PET-OMAD-S+D3(BJ) (machine-learned potential) run on trigonal S (P3_121), (0001) plane strained biaxially by +2.25% (remark: doubtful: it relaxed to a cell whose proportions differ from the given one's by over 8%) finished: mean atomic volume = 21.1 Å³/atom [lab value: unstrained S (Fddd): volume = 25.76 Å³/atom (298 K, diffraction)]
CHGNet 0.3.0 (machine-learned potential) run on cubic KTaO3 (potassium tantalum oxide) (Pm-3m) finished: mean atomic volume = 13.1 Å³/atom [lab value: volume = 12.69 Å³/atom (298 K, diffraction)]